formula & space group & case & method & remark & result & experiment \\
\hline
BaCaMg$_{4}$Sb$_{4}$ & Cmme & - & PET-MAD-S 1.6 (machine-learned potential) & - & E$_{f}$ -0.8 eV/atom & - \\
BiInS3 & R3m & - & r2SCAN+D3(BJ) & - & mean atomic volume 24 A^3/atom & - \\
Pt7Ni & Fm-3m & - & mBEEF & - & net magnetic moment μ 0.3 μB/atom & - \\
RbKLiSb & P-6m2 & - & DFT (PBEsol) & - & E$_{f}$ -0.4 eV/atom & - \\
MgAg$_{2}$SiTe$_{4}$ & I-42m & -1.5% uniaxial strain parallel to [110] & HSE06 hybrid DFT & - & calculated direct band gap 1.395 eV; hole effective mass m$_{h}$* harmonically averaged over directions 0.312 m₀; E(ε) − E(0) 0.992 meV atom⁻¹; uniaxial normal stress (compression negative) -0.652 GPa & - \\
MgSc$_{4}$Ir$_{2}$ & R-3m & - & r2SCAN meta-GGA & - & elastic stiffness c33 136.4 GPa; elastic stiffness c44 35.24 GPa; ν$_{H}$ 0.405; longitudinal wave speed c$_{L}$ in a polycrystal 4.386 km s⁻¹; transverse wave speed c$_{T}$ in a polycrystalline solid 1.752 km s⁻¹; Debye temperature Θ$_{D}$ from the average sound velocity 218.7 K & - \\
Sn$_{3}$Te$_{2}$Se & R32 & - & PET-OMat-S (machine-learned potential) & - & mean atomic volume 31 A^3/atom & - \\
SrHOF & P63mc & - & RPA@r2SCAN & - & E$_{f}$ -2.7 eV/atom & - \\
PbCdTe$_{2}$ & P-4m2 & - & WC & - & hole effective mass m$_{h}$* harmonically averaged over directions 0.569 m₀ & - \\
Nb3Mo13 & Amm2 & - & DFT (PBEsol) & without LO-TO splitting & highest optical phonon frequency at Γ 279 cm-1 & - \\
NpSb$_{2}$ & Cmce & - & MACE-MPA-0 (machine-learned potential) & - & E$_{f}$ -0.2 eV/atom & - \\
Hf$_{3}$PbC$_{2}$ & P6$_{3}$/mmc & - & PET-MAD-S 1.6 (machine-learned potential) & - & elastic stiffness c44 96.89 GPa; ν$_{H}$ 0.222; longitudinal wave speed c$_{L}$ in a polycrystal 4.643 km s⁻¹; transverse wave speed c$_{T}$ in a polycrystalline solid 2.775 km s⁻¹; Debye temperature Θ$_{D}$ from the average sound velocity 362.8 K & - \\
V2Pt2Se5Te3 & P3m1 & spins alternating (0001) planes & rev-vdW-DF2 & - & unit-cell edge length a 3.744 Å; c-axis lattice parameter 22.34 Å; calculated density 7.776 g/cm³; average nearest-neighbor distance 2.578 Å & - \\
MnZnS$_{2}$ & P3m1 & ↑↓↑↓ spin stacking of (0001) planes & HSE06 hybrid DFT & - & net magnetic moment μ 0.0 μB/atom & - \\
K$_{2}$LiCrH$_{6}$ & P-3m1 & - & CAM-B3LYP & - & largest single-site spin moment (m$_{max}$) 2.951 μB & - \\
C5H10CdN4O4S2 & P212121 & at 6 GPa & HSE06+D3(BJ) & - & mean atomic volume 9 A^3/atom & - \\
BaCa$_{2}$NP & P4/mmm & pressurized to 1.5 GPa & HSE06 hybrid DFT & - & mean atomic volume 24 A^3/atom & - \\
MoCo$_{5}$PtAl & Amm2 & - & DFT-LDA & doubtful: it includes the strain energy of another functional's geometry & E$_{f}$ -0.2 eV/atom & - \\
orthorhombic PdSi & - & +0.75% uniaxial strain parallel to [010] & r2SCAN meta-GGA & - & unit-cell edge length a 5.565 Å; b 3.491 Å; c-axis lattice parameter 6.106 Å; calculated density 7.532 g/cm³; average nearest-neighbor distance 2.436 Å; shortest bond length from Pd to its first coordination sphere 2.436 Å & PdSi (Pnma): a = 5.617, b = 3.391, c = 6.153 Å (diffraction, on the paper's own axes); unstrained PdSi (MnP type, Pnma): density 7.693 g/cm³ (X-ray density) \\
Au$_{3}$PS$_{4}$ & I-42m & - & DFT (PBEsol) & - & E$_{f}$ 0.0 eV/atom & - \\
RuPtP & F-43m & (110) biaxial strain, ε = -1% & DFT (PBEsol) & - & mean atomic volume 14 A^3/atom & - \\
YInTi$_{2}$O$_{7}$ & Imma & - & HSE06 hybrid DFT & without LO-TO splitting & highest optical phonon frequency at Γ 821 cm-1 & - \\
pyrite LiO$_{2}$ & - & - & r2SCAN meta-GGA & - & unit-cell edge length a 4.771 Å; calculated density 2.382 g/cm³; average nearest-neighbor distance 1.585 Å; shortest bond length from O to its first coordination sphere 1.342 Å; largest O–ligand distance in the first coordination shell 1.342 Å & - \\
Cs$_{2}$Cu$_{2}$ZrTe$_{4}$ & C222 & (001) biaxial strain, ε = -2.25% & HSE06 hybrid DFT & - & calculated direct band gap 2.413 eV; E(ε) − E(0) 6.602 meV atom⁻¹; average in-plane stress (tensile positive) -1.131 GPa & - \\